Calculated properties

With r²SCAN, harmonic, we obtain for Cs2NaSbF6 (Fm-3m, #225) a min ω_opt(Γ) (r2SCAN, < 0 if imaginary) of 69 cm⁻¹, a highest Γ-point phonon frequency without LO-TO splitting (r2SCAN) of 443 cm⁻¹, an ω_min at cell-doubling q-points (r2SCAN, negative if imaginary) of -83 cm⁻¹, a frequency of the most unstable phonon mode from r2SCAN (negative, or 0 if all modes are stable) of -83 cm⁻¹ and a maximum phonon energy ħω_max (r²SCAN) of 443 cm⁻¹.
With r²SCAN, harmonic, we obtain for Zr6RuBi2 (P-62m) (at: A) a min ω_opt(Γ) (r2SCAN, < 0 if imaginary) of 77 cm⁻¹, a highest Γ-point phonon frequency without LO-TO splitting (r2SCAN) of 214 cm⁻¹, an ω_min at cell-doubling q-points (r2SCAN, negative if imaginary) of -23 cm⁻¹, a frequency of the most unstable phonon mode from r2SCAN (negative, or 0 if all modes are stable) of -23 cm⁻¹, a maximum phonon energy ħω_max (r²SCAN) of 217 cm⁻¹ and a lowest phonon at A (negative if imaginary) by r2SCAN of -23 cm⁻¹.
Calculations on TiN (P63/mmc, #194) with r²SCAN, harmonic yield a min ω_opt(Γ) (r2SCAN, < 0 if imaginary) of 116 cm⁻¹, a highest Γ-point phonon frequency without LO-TO splitting (r2SCAN) of 594 cm⁻¹, an ω_min at cell-doubling q-points (r2SCAN, negative if imaginary) of 65 cm⁻¹, a frequency of the most unstable phonon mode from r2SCAN (negative, or 0 if all modes are stable) of 0 cm⁻¹, a maximum phonon energy ħω_max (r²SCAN) of 614 cm⁻¹ and a centre of gravity of the r²SCAN vibrational density of states of 397 cm⁻¹.
With r²SCAN+rVV10, harmonic, we obtain for Nd2SbTe3 (P-4m2, #115) a min ω_opt(Γ) (r2SCAN, < 0 if imaginary) of 60 cm⁻¹, a highest Γ-point phonon frequency without LO-TO splitting (r2SCAN) of 153 cm⁻¹, an ω_min at cell-doubling q-points (r2SCAN, negative if imaginary) of 34 cm⁻¹, a frequency of the most unstable phonon mode from r2SCAN (negative, or 0 if all modes are stable) of 0 cm⁻¹, a maximum phonon energy ħω_max (r²SCAN) of 153 cm⁻¹ and a centre of gravity of the r²SCAN vibrational density of states of 103 cm⁻¹.
With r²SCAN, harmonic, we obtain for MgRh4Al3 (P4/mmm, #123) a min ω_opt(Γ) (r2SCAN, < 0 if imaginary) of 143 cm⁻¹, a highest Γ-point phonon frequency without LO-TO splitting (r2SCAN) of 402 cm⁻¹, an ω_min at cell-doubling q-points (r2SCAN, negative if imaginary) of 96 cm⁻¹, a frequency of the most unstable phonon mode from r2SCAN (negative, or 0 if all modes are stable) of 0 cm⁻¹, a maximum phonon energy ħω_max (r²SCAN) of 402 cm⁻¹ and a centre of gravity of the r²SCAN vibrational density of states of 239 cm⁻¹.
Calculations on HfIrGe (Pnma, #62) (element: Ge) with r²SCAN, harmonic yield a min ω_opt(Γ) (r2SCAN, < 0 if imaginary) of 65 cm⁻¹, a highest Γ-point phonon frequency without LO-TO splitting (r2SCAN) of 267 cm⁻¹, an ω_min at cell-doubling q-points (r2SCAN, negative if imaginary) of 50 cm⁻¹, a frequency of the most unstable phonon mode from r2SCAN (negative, or 0 if all modes are stable) of 0 cm⁻¹, a maximum phonon energy ħω_max (r²SCAN) of 270 cm⁻¹ and a centre of gravity of the r²SCAN vibrational density of states of 147 cm⁻¹.
Calculations on Li2TiO3 (Imm2, #44) with r²SCAN, harmonic yield a min ω_opt(Γ) (r2SCAN, < 0 if imaginary) of 153 cm⁻¹, a highest Γ-point phonon frequency without LO-TO splitting (r2SCAN) of 639 cm⁻¹, an ω_min at cell-doubling q-points (r2SCAN, negative if imaginary) of 68 cm⁻¹, a frequency of the most unstable phonon mode from r2SCAN (negative, or 0 if all modes are stable) of 0 cm⁻¹, a maximum phonon energy ħω_max (r²SCAN) of 854 cm⁻¹ and a centre of gravity of the r²SCAN vibrational density of states of 399 cm⁻¹.
With r²SCAN, harmonic, we obtain for VAlB4 (Immm, #71) a min ω_opt(Γ) (r2SCAN, < 0 if imaginary) of 239 cm⁻¹, a highest Γ-point phonon frequency without LO-TO splitting (r2SCAN) of 998 cm⁻¹, an ω_min at cell-doubling q-points (r2SCAN, negative if imaginary) of 194 cm⁻¹, a frequency of the most unstable phonon mode from r2SCAN (negative, or 0 if all modes are stable) of 0 cm⁻¹, a maximum phonon energy ħω_max (r²SCAN) of 1016 cm⁻¹ and a centre of gravity of the r²SCAN vibrational density of states of 541 cm⁻¹.
With r²SCAN, harmonic, we obtain for SrCaPb (Pnma) (element: Sr) a min ω_opt(Γ) (r2SCAN, < 0 if imaginary) of 50 cm⁻¹, a highest Γ-point phonon frequency without LO-TO splitting (r2SCAN) of 183 cm⁻¹, an ω_min at cell-doubling q-points (r2SCAN, negative if imaginary) of 31 cm⁻¹, a frequency of the most unstable phonon mode from r2SCAN (negative, or 0 if all modes are stable) of 0 cm⁻¹, a maximum phonon energy ħω_max (r²SCAN) of 190 cm⁻¹ and a centre of gravity of the r²SCAN vibrational density of states of 102 cm⁻¹.
With r²SCAN, harmonic, we obtain for cubic perovskite BaZrO3 (element: Ba) a min ω_opt(Γ) (r2SCAN, < 0 if imaginary) of 104 cm⁻¹, a highest Γ-point phonon frequency without LO-TO splitting (r2SCAN) of 495 cm⁻¹, an ω_min at cell-doubling q-points (r2SCAN, negative if imaginary) of -22 cm⁻¹, a frequency of the most unstable phonon mode from r2SCAN (negative, or 0 if all modes are stable) of -22 cm⁻¹ and a maximum phonon energy ħω_max (r²SCAN) of 800 cm⁻¹. In the lab, it shows a highest zone-centre phonon of 516 cm⁻¹ (cubic perovskite, single crystal, infrared reflectivity with Kramers-Kronig analysis).
Calculations on NaAl2 (Imma) with r²SCAN, harmonic yield a min ω_opt(Γ) (r2SCAN, < 0 if imaginary) of 130 cm⁻¹, a highest Γ-point phonon frequency without LO-TO splitting (r2SCAN) of 315 cm⁻¹, an ω_min at cell-doubling q-points (r2SCAN, negative if imaginary) of -53 cm⁻¹, a frequency of the most unstable phonon mode from r2SCAN (negative, or 0 if all modes are stable) of -53 cm⁻¹ and a maximum phonon energy ħω_max (r²SCAN) of 315 cm⁻¹.
Calculations on Cs2TlIrBr6 (Fm-3m, #225) (element: Cs) with r²SCAN, harmonic yield a min ω_opt(Γ) (r2SCAN, < 0 if imaginary) of 16 cm⁻¹, a highest Γ-point phonon frequency without LO-TO splitting (r2SCAN) of 205 cm⁻¹, an ω_min at cell-doubling q-points (r2SCAN, negative if imaginary) of 18 cm⁻¹, a frequency of the most unstable phonon mode from r2SCAN (negative, or 0 if all modes are stable) of 0 cm⁻¹, a maximum phonon energy ħω_max (r²SCAN) of 218 cm⁻¹ and a centre of gravity of the r²SCAN vibrational density of states of 86 cm⁻¹.